DFT results

zircon dysprosium vanadate; vdW-DF3-opt2; a-axis lattice constant 7.130 Å; lattice constant c 6.275 Å; vs measured: a = 7.143, c = 6.313 Å (zircon)
T′-neodymium cuprate; PBE (remark: without LO-TO splitting); highest optical phonon frequency at Γ 492 1/cm; vs measured: highest zone-centre phonon = 510 cm⁻¹ (single crystal, 300 K, infrared reflectance)
rock-salt calcium sulphide (space group Fm3̄m); B3LYP (remark: without LO-TO splitting); highest optical phonon frequency at Γ 210 1/cm; vs measured: highest zone-centre phonon = 229 cm⁻¹ (single crystal, infrared reflection)
tellurium-I, on the r2SCAN+rVV10 structure; DD-RSH-CAM (remark: without spin–orbit coupling, which may invert its bands); theoretical energy band gap 0.4 eV; vs measured: band gap = 0.32 eV (trigonal, quoted from earlier literature)
defect chalcopyrite cadmium thiogallate; rVV10; a-axis lattice constant 5.602 Å; lattice constant c 10.350 Å; vs measured: a = 5.57 Å
gold monoselenide (space group C2/m); PBE+D3; E_form 0.0 eV/atom; vs measured: formation enthalpy = -7.9 kJ/mol, or -0.0409 eV/atom (monoclinic, 298 K)
Cu3Au-type PbPd₃; SCAN; E_form -0.3 eV/atom; vs measured: formation enthalpy = -118 kJ/mol (give or take 0.032, by direct synthesis calorimetry)
cubic vacancy-ordered double perovskite rubidium hexaiodotellurate; RPBE; a-axis lattice constant 12.510 Å
A15 IrNb₃; HSE06; E_form -0.6 eV/atom
InVO4 (space group Cmcm); r2SCAN+D3; a-axis lattice constant 5.741 Å; unit-cell edge length b 8.460 Å; lattice constant c 6.617 Å; vs measured: a = 5.733, b = 8.501, c = 6.559 Å (powder XRD, on the paper's own axes)
Mn₅O₁₂Si₃ garnet; LDA; theoretical energy band gap 0.5 eV
CsYZnSe3 (space group Cmcm); vdW-DF3-opt2; average volume per atom 29 Å^3/atom; vs measured: volume = 29.82 Å³/atom (153 K, diffraction)
zircon-type terbium orthophosphate; revPBE+D3, under hydrostatic pressure; compression modulus 141 GPa
pyrope (Al₂Mg₃O₁₂Si₃); r2SCAN (remark: the highest polar mode's); zone-centre transverse optical phonon frequency 977 1/cm
zinc aluminate spinel; HSE06+D3; static dielectric constant ε0 8; vs measured: static permittivity = 8.5 (spinel, ceramic, at microwave frequency)
3R-silver indium oxide, on the r2SCAN structure; LC-ωPBE; theoretical energy band gap 6.9 eV; vs measured: optical gap = 2.1 eV (from a Tauc plot, at an unstated temperature, by diffuse reflectance, on a powder)